Simulation summary

W (Im-3m) was studied in revPBE, where its cell parameter a equals 3.193 Å. When W (Im-3m) is measured, a = 3.165 Å (cubic, 293 K, asymmetric X-ray film method).
Ca5(BO3)3F (Cm) (with r2SCAN cell and atomic positions) was studied in LAK, where its calculated VBM–CBM gap equals 4.86 eV.
Within HISS, spinel CdFe2O4 (after r2SCAN+U structural relaxation) is found to have a calculated VBM–CBM gap of 4.37 eV. When it is measured, the band gap is 2.3 eV (n-type electrode).
Within PBE0, Ni2ZrAl (Fm-3m) is found to have a total magnetic moment per atom of 0.00 Bohr magnetons per atom.
Within PBE, 2H-WSe2 (P6_3/mmc) is found to have a V/N of 24.4 A^3/atom. In experiments on it, the volume is 20.26 Å³/atom (diffraction).
Within r2SCAN+rVV10, cubic BaZrO3 (remark: the highest of several) is found to have a νLO(Γ) of 704 cm⁻¹.
Within vdW-DF2, HgTe (F-43m) is found to have a νTO(Γ) of 81.5 cm⁻¹. Experimentally, it has a zone-centre TO phonon of 14.6 meV (zincblende, 4 K).
Within SCAN, NaCl-type YbS is found to have a formation enthalpy of -2.42 eV per atom. Experiment gives it a formation enthalpy of -97.9 kcal/mol (298 K).